DFT results

Zr<sub>2</sub>TiCu<sub>3</sub> [P4/mmm] by SevenNet-l3i5 (machine-learned potential) -> atomic volume 16.6 Å^3/atom
WSe<sub>2</sub> (tungsten diselenide) [P-6m2] by GFN1-xTB (tight binding) (remark: doubtful: it relaxed to a cell whose proportions differ from the given one's by over 8%) -> atomic volume 19.4 Å^3/atom; vs measured: WSe2 (P63/mmc): volume 20.15 Å³/atom (diffraction)